{"formula": "TiZr3Se8", "sg": "No. 25", "xc": "r²SCAN+D3(BJ)", "formation energy [eV per atom]": -1.37}
{"formula": "boron arsenide (BAs)", "case": "Si replacing B in a sheet, 1 out of 16", "xc": "PBEsol", "electron affinity [eV]": 4.62}
{"formula": "In2TeSe", "sg": "No. 8", "xc": "rev-vdW-DF2", "remark": "doubtful: the gap is so narrow that the bands may be crossed or inverted", "calculated VBM–CBM gap [eV]": 0.08}
{"formula": "RbCs3F4", "sg": "No. 221", "case": "neutral F vacancy defect (next to 4 Cs and 2 Rb), 32-atom simulation cell", "xc": "r2SCAN", "average outward displacement of the defect's nearest neighbors [angstrom]": 0.113, "maximum atomic displacement in the host lattice [angstrom]": 0.173}
{"formula": "Li2HOI", "sg": "No. 62", "case": "(001) face, film thickness 9.9 Å", "xc": "PBE", "vertical distance between the film's topmost and bottommost nuclei [angstrom]": 9.188, "shortest interatomic contact [angstrom]": 0.973}
{"formula": "HfZrSi2", "sg": "Pmn21", "case": "neutral Zr vacancy, 32-atom cell", "xc": "PBEsol", "average outward displacement of the defect's nearest neighbors [angstrom]": -0.076, "maximum atomic displacement in the host lattice [angstrom]": 0.114}
{"formula": "SbI3Cl2F6", "sg": "No. 2", "xc": "SevenNet-0+D3(BJ) (machine-learned potential)", "formation energy [eV per atom]": -1.38}
{"formula": "AlGaAs2", "sg": "No. 1", "case": "In replacing Ga (site 2 of 2), 1 out of 8", "xc": "r2SCAN", "length of lattice vector a [angstrom]": 4.032, "cell parameter along the b axis [angstrom]": 6.975, "c [angstrom]": 6.981, "⟨d⟩ from the doped site to its 4 NNs [angstrom]": 2.606, "ΔV_atom/V_atom [%]": 1.403}
{"formula": "Mn2ZnAl", "sg": "P4/mmm", "xc": "PBE", "mean density of states in a window of roughly ±0.2 eV centred on E_F [states/eV per atom]": 0.710, "average Fermi velocity [10⁵ m/s]": 3.662, "spin polarization P close to the Fermi level [%]": -50.92, "maximum site-projected spin moment [μB]": 2.646}
{"formula": "W2NbTaSe8", "sg": "No. 187", "case": "neutral Se vacancy defect (site 4 of 4), 36-atom simulation cell", "xc": "GFN1-xTB (tight binding)", "mean density of states in a window of roughly ±0.4 eV centred on E_F [states/eV per atom]": 0.517}
{"formula": "ZrSn2S6", "sg": "C2/m", "case": "sheet, 2 layers", "xc": "r²SCAN+D3(BJ)", "electron affinity [eV]": 5.68}
{"formula": "RbBSe3", "sg": "P21/c", "case": "(001) surface, 5.9 Å film", "xc": "PBE", "remark": "doubtful: it includes the strain energy of another functional's geometry", "surface energy σ [J/m^2]": 0.23}
{"formula": "GaAl3N4", "sg": "No. 215", "experiment": "Al0.75Ga0.25N (alloy, wurtzite, P63mc): band gap 5.25 eV (film, 300 K, deep-UV photoluminescence)", "xc": "PW91", "calculated VBM–CBM gap [eV]": 3.46}
{"formula": "sulfohalite (Na6S2O8FCl)", "case": "neutral S vacancy defect, relative to the pure elements, supercell of 36 atoms", "xc": "PBEsol", "defect formation enthalpy ΔH_f [eV]": 14.31}
{"formula": "HfSnO4", "sg": "I41/amd", "case": "(101) surface, 9.7 Å film", "xc": "vdW-DF-cx", "electron affinity [eV]": 4.58}
{"formula": "FeCsSe2", "sg": "No. 71", "case": "neutral Cs vacancy defect, relative to the pure elements, supercell of 32 atoms", "xc": "PBE", "defect formation enthalpy ΔH_f [eV]": 2.28}
{"formula": "K5Cl4Br", "sg": "No. 166", "case": "(11-20) face, film thickness 9.1 Å", "xc": "PBE", "ionization potential [eV]": 5.62}
{"formula": "Ir2Sr6LiNaO12", "sg": "No. 155", "xc": "PW91", "remark": "doubtful: it includes the strain energy of another functional's geometry", "formation energy referenced to the R-3c phases of LiSr3IrO6 and NaSr3IrO6 [meV atom⁻¹]": 1.380}
{"formula": "Sb2SeSI2", "sg": "No. 26", "xc": "PBE+D3(BJ)", "formation energy [eV per atom]": -0.50}
{"formula": "Ir2RuWO8", "sg": "No. 65", "case": "neutral O vacancy defect (next to 1 Ir, 1 Ru and 1 W), 24-atom simulation cell", "xc": "LDA", "mean density of states in a window of roughly ±0.4 eV centred on E_F [states/eV per atom]": 0.354}
{"formula": "NiCoSi4", "sg": "No. 129", "case": "In replacing Si (next to 4 Co), 1 out of 32", "xc": "PBEsol", "mean density of states in a window of roughly ±0.4 eV centred on E_F [states/eV per atom]": 0.205}
{"formula": "MoGeSi", "sg": "No. 63", "xc": "SevenNet-0 (machine-learned potential)", "shear modulus (VRH average) [GPa]": 43.61, "isotropic Young's modulus in the Voigt–Reuss–Hill (VRH) scheme [GPa]": 120.1}
{"formula": "monoclinic sodium hydroxide", "sg": "No. 11", "case": "(010) face, film thickness 5.1 Å", "xc": "PBE+D3(BJ)", "ionization potential [eV]": 4.24}
{"formula": "zirconium digermanide (ZrGe2)", "sg": "No. 63", "case": "(010) face, film thickness 14.9 Å", "xc": "PET-OMat-S (machine-learned potential)", "surface energy σ [J/m^2]": 1.18}